Formula	Space group	Case	measured	Theory	Remark	Atomic volume [A^3/atom]
manganese(II) chloride	C2/m	-	-	rVV10	-	23
Mn2FeNi9	Cmmm	-	-	MEAM (force field)	-	11
ordered Ga1.5Al0.5O3	R32	R32-ordered, unlike-pair fraction 38%	-	MACE-MPA-0 (machine-learned potential)	-	10
Rh	Fm-3m	at 7.5 GPa	Rh (Fm-3m) at ambient pressure: volume 13.75 Å³/atom (diffraction)	GFN1-xTB (tight binding)	-	14
Ga7As6Sb	I-4m2	ε_biax = -0.8% in the (001) plane	-	GFN1-xTB (tight binding)	-	25
ordered In0.5Ga1.5O3	R3	ε_biax = +1.5% in the (0001) plane	-	GFN1-xTB (tight binding)	-	11
molybdenum trioxide	Cmcm	ε_biax = -1.6% in the (010) plane	unstrained MoO3 (Pnma): volume 12.69 Å³/atom (diffraction)	rev-vdW-DF2	-	13
HfSi5C6	P3m1	-	-	GFN1-xTB (tight binding)	-	12
rock salt sodium chloride	-	under 4 GPa	NaCl (Fm-3m) at ambient pressure: volume 22.42 Å³/atom (295 K, diffraction)	PET-OMat-S+D3(BJ) (machine-learned potential)	-	19
LuGaAlN3	Imm2	-	-	GGA-PBE	-	11
K2ZrMoO6	P4/mmm	-	-	PET-OMat-S (machine-learned potential)	-	14
YRe2SiC	Cmcm	ε_[001] = +0.5%, uniaxial	-	SevenNet-0 (machine-learned potential)	-	16
K6ZnSe4	P63mc	ε_biax = -1.5% in the (0001) plane	-	r2SCAN meta-GGA	-	32
BeCd2Te3	P3m1	-	-	PET-OMat-S (machine-learned potential)	-	32
BaCd2P2	P-3m1	-	-	GGA-PBEsol	-	25
Hg3Zn3STe5	P3m1	-	-	r2SCAN meta-GGA	-	30
SnSi5Ge6	P3m1	-	-	GFN1-xTB (tight binding)	-	24
HfTiS4	P-3m1	-1.2% uniaxial strain along [0001]	-	r²SCAN+rVV10	-	21
AgCuAl3	Cm	+0.8% uniaxial strain along [100]	-	r2SCAN meta-GGA	-	15
VW3Ge4Si4	Imm2	-	-	GGA-PBE	-	14
PVO4	Cmmm	-	PVO4 (Cmcm): volume 10.65 Å³/atom (diffraction)	GGA-PBEsol	not the ground state	9
HgSnSeTe	P4/mmm	-	-	GGA-PBE	-	28
Mg3ZnCd2S3Se3	Cm	ε_[010] = -3%, uniaxial	-	GGA-PBE	-	25
indium niobate	Cmmm	ε_biax = -1% in the (001) plane	unstrained InNbO4 (P2/c): volume 11.96 Å³/atom (diffraction)	CHGNet 0.3.0 (machine-learned potential)	-	13